Co2InFeO5 (No. 194) was studied in PBE+U, where its mean atomic volume equals 12.4 Å^3/atom.

WMoTe4 (P21/m) (-0.8% biaxial strain in the (001) plane) was studied in PBE+D3(BJ), where its mean atomic volume equals 24.4 Å^3/atom.

When Mn (I-43m) is measured, the volume is 12.21 Å³/atom (298 K, diffraction). Mn (No. 225) was studied in GGA-PBEsol, where its mean atomic volume equals 10.3 Å^3/atom.

PbSi6C7 (No. 160) was studied in PET-MAD-S 1.6 (machine-learned potential), where its mean atomic volume equals 11.4 Å^3/atom.

Within GGA-PBEsol, CoNiCu (No. 8) (-3% strain applied along the [010] axis) is found to have a mean atomic volume of 10.6 Å^3/atom.

FeCoSi4 (No. 166) (-2.4% biaxial strain parallel to (0001)) was studied in MACE-MPA-0 (machine-learned potential), where its mean atomic volume equals 12.7 Å^3/atom.

When ZrCl4 (P2/c) at ambient pressure is measured, the volume is 27.82 Å³/atom (diffraction). ZrCl4 (No. 13) (P = 1.5 GPa) was studied in PBE+D2, where its mean atomic volume equals 25.6 Å^3/atom.

ordered Ge0.25Si0.75 (No. 115) was studied in GGA-PBE, where its mean atomic volume equals 21.2 Å^3/atom.

ordered In0.5Al0.5As0.5P0.5 (No. 25) was studied in PET-OMAD-S (machine-learned potential), where its mean atomic volume equals 24.0 Å^3/atom.

MgSnN2 (No. 156) was studied in PET-OMat-S+D3(BJ) (machine-learned potential), where its mean atomic volume equals 14.1 Å^3/atom.

When Rh (Fm-3m) is measured, the volume is 13.75 Å³/atom (diffraction). Rh (Fm-3m) was studied in GGA-PBE, where its mean atomic volume equals 14.0 Å^3/atom.

In the lab, unstrained InSb (F-43m) shows a volume of 33.85 Å³/atom (diffraction). wurtzite InSb (P63mc) (+3.6% biaxial strain in the (11-20) plane) was studied in PET-OMAD-S+D3(BJ) (machine-learned potential), where its mean atomic volume equals 34.7 Å^3/atom.

Within PET-OMat-S (machine-learned potential), GaScN2 (P-4m2) is found to have a mean atomic volume of 13.2 Å^3/atom.

TaNb2N3 (No. 12) was studied in GGA-PBE, where its mean atomic volume equals 10.8 Å^3/atom.

HfTiTa2Si4 (Pmm2) was studied in r²SCAN, where its mean atomic volume equals 16.1 Å^3/atom.

Experimentally, NbN (P-6m2) has a volume of 10.44 Å³/atom (diffraction). WC-type NbN was studied in GGA-PBE, where its mean atomic volume equals 10.9 Å^3/atom.